With PBEsol, we obtain for trigonal Ba3FeBi2O9 (P-3m1) (at 6 GPa) an atomic volume of 14.1 Å³ per atom.

With HSE12s, we obtain for tetragonal Pd2Ni4ZnCd5 (I4/mmm) (at 6 GPa) an atomic volume of 14.4 Å³ per atom.

With optB86b-vdW, we obtain for cubic V6RuCo (Pm-3) an atomic volume of 12.8 Å³ per atom.

Calculations on RbNaSe (P4/nmm) with AM05 yield an atomic volume of 31.5 Å³ per atom.

With PBEsol, we obtain for orthorhombic Ti2Mo (Fmmm) an atomic volume of 16.0 Å³ per atom.

With OFR2, we obtain for ScRh2PtB (P4/mmm) an atomic volume of 13.9 Å³ per atom.

With PBEsol, we obtain for InAl2P2N (P3m1) an atomic volume of 18.6 Å³ per atom.

With PBEsol, we obtain for rhombohedral Sr2CuZn (R3m) (+2.4% axial strain in the [11-20] direction) an atomic volume of 31.6 Å³ per atom.

With BEEF-vdW, we obtain for MgYZnGa (F-43m) an atomic volume of 20.6 Å³ per atom.

Calculations on tetragonal Fe2SiGe (P4/mmm) with TPSS yield an atomic volume of 11.0 Å³ per atom.

With LDA, we obtain for rhombohedral RbNa2P (R-3m) an atomic volume of 26.7 Å³ per atom.

With PET-OMAD-S (machine-learned potential), we obtain for WC-type NbN (P-6m2) (at 2.5 GPa) an atomic volume of 10.6 Å³ per atom. When NbN (P-6m2) at ambient pressure is measured, the volume is 10.44 Å³/atom (diffraction).

With PBEsol, we obtain for MgCdS2 (I41/amd) an atomic volume of 18.7 Å³ per atom.

Calculations on Cd2Si2P3Sb (C2) with MACE-MPA-0 (machine-learned potential) yield an atomic volume of 23.8 Å³ per atom.

With SevenNet-0 (machine-learned potential), we obtain for cubic WMnFeAl (F-43m) (biaxially strained by -1% in the (001) plane) an atomic volume of 12.7 Å³ per atom.

Calculations on monoclinic NbSn2PtS8 (P2/m) with HSE06+D3(BJ) yield an atomic volume of 20.4 Å³ per atom.

With HSE12s, we obtain for La4Ag2O (I4/mmm) an atomic volume of 27.9 Å³ per atom.

Calculations on tetragonal Ru2AlP (P4/mmm) with PET-MAD-S 1.6 (machine-learned potential) yield an atomic volume of 12.7 Å³ per atom.

Calculations on rhombohedral Cd7S5SeTe (R3m) with MACE-MPA-0 (machine-learned potential) yield an atomic volume of 22.3 Å³ per atom.

Calculations on orthorhombic FeB (Cmcm) with r²SCAN yield an atomic volume of 8.1 Å³ per atom. In experiments on FeB (Pnma), the volume is 8.23 Å³/atom (300 K, diffraction).

With PBEsol, we obtain for LaNi2Si2 (I4/mmm) an atomic volume of 15.9 Å³ per atom.

With r²SCAN+rVV10, we obtain for trigonal RuSF (P3m1) an atomic volume of 15.2 Å³ per atom.

Calculations on YRhBC (P4/nmm) with PBEsol yield an atomic volume of 12.9 Å³ per atom.

With PBEsol, we obtain for monoclinic Ca3La3Rh3Pd2Pt (C2) (remark: doubtful: it relaxed to a cell whose proportions differ from the given one's by over 8%) an atomic volume of 22.5 Å³ per atom.

With PET-OMat-S (machine-learned potential), we obtain for tetragonal BeAg2TiS4 (I-42m) (-2% axial strain in the [100] direction) an atomic volume of 20.4 Å³ per atom.

With AM05, we obtain for tetragonal AlSnS2 (I4/mcm) an atomic volume of 23.3 Å³ per atom.

With r²SCAN, we obtain for Ge3Sn (P3m1) an atomic volume of 25.8 Å³ per atom.

Calculations on FeB-type HfSi (at 7.5 GPa) with r²SCAN+SOC yield an atomic volume of 16.2 Å³ per atom. Experiment gives HfSi (Pnma) at ambient pressure a volume of 16.97 Å³/atom (diffraction).

With PBEsol, we obtain for monoclinic Rb2HSeI (P21/m) an atomic volume of 36.1 Å³ per atom.

With MACE-MPA-0+D3(BJ) (machine-learned potential), we obtain for monoclinic BaSrScNbO6 (Cm) an atomic volume of 13.8 Å³ per atom.

With r²SCAN+D3(BJ)-ATM, we obtain for rhombohedral CIn4Cl6O (R3m) an atomic volume of 30.3 Å³ per atom.

With AM05, we obtain for orthorhombic ZrSi2C3 (Imm2) (+1.5% axial strain in the [010] direction) an atomic volume of 12.1 Å³ per atom.